Simulation summary

## rocksalt NTi
r²SCAN results
elastic constant C44: 181.6 GPa
Poisson's ratio (Hill average): 0.220
longitudinal speed of sound in a polycrystal: 10.25 km/s
transverse speed of sound in a polycrystal: 6.141 km/s
elastic Debye temperature: 955.9 K
experiment: C44 163 GPa (cubic), Poisson's ratio 0.25, longitudinal speed of sound 9.4 km/s (Brillouin scattering), transverse speed of sound 5.72 km/s (Brillouin scattering), Debye temperature 650 K

## wurtzite CdTe (P63mc)
PBE+SOC results
elastic constant C44: 10.87 GPa
Poisson's ratio (Hill average): 0.335
longitudinal speed of sound in a polycrystal: 3.068 km/s
transverse speed of sound in a polycrystal: 1.528 km/s
elastic Debye temperature: 154.2 K
experiment: CdTe (F-43m): Poisson's ratio 0.4, longitudinal speed of sound 3.08 km/s; CdTe (phase not stated): Debye temperature 158 K (low-temperature limit); CdTe (zincblende, F-43m): transverse speed of sound 1.7 km/s (300 K)

## trigonal Cl₂CsTl (P3̄m1)
PET-MAD-S 1.6 (machine-learned potential) results
elastic constant C44: 10.76 GPa
Poisson's ratio (Hill average): 0.331
longitudinal speed of sound in a polycrystal: 2.405 km/s
transverse speed of sound in a polycrystal: 1.208 km/s
elastic Debye temperature: 120.4 K

## NbAs (I41md)
PBEsol results
remark: doubtful
elastic constant C44: 50.16 GPa
Poisson's ratio (Hill average): 0.319
longitudinal speed of sound in a polycrystal: 5.818 km/s
transverse speed of sound in a polycrystal: 2.998 km/s
elastic Debye temperature: 387.8 K
experiment: Debye temperature 450 K (Weyl semimetal phase, single crystal, calorimetric, thermal relaxation calorimetry)

## tetragonal ordered HgS₀.₂Te₀.₈ (I4/mmm)
PET-OMat-S (machine-learned potential) results
elastic constant C44: 12.19 GPa
Poisson's ratio (Hill average): 0.336
longitudinal speed of sound in a polycrystal: 2.604 km/s
transverse speed of sound in a polycrystal: 1.295 km/s
elastic Debye temperature: 142.4 K

## tetragonal ordered AlSb₀.₅As₀.₅ (P4̄m2)
PET-OMat-S (machine-learned potential) results
elastic constant C44: 42.13 GPa

## rocksalt BHf
optB88-vdW results
elastic constant C44: 57.65 GPa
Poisson's ratio (Hill average): 0.279
longitudinal speed of sound in a polycrystal: 5.147 km/s
transverse speed of sound in a polycrystal: 2.850 km/s
elastic Debye temperature: 390.9 K

## L12 Pt₃Sc
optB88-vdW results
elastic constant C44: 114.8 GPa
Poisson's ratio (Hill average): 0.299
longitudinal speed of sound in a polycrystal: 4.488 km/s
transverse speed of sound in a polycrystal: 2.402 km/s
elastic Debye temperature: 316.0 K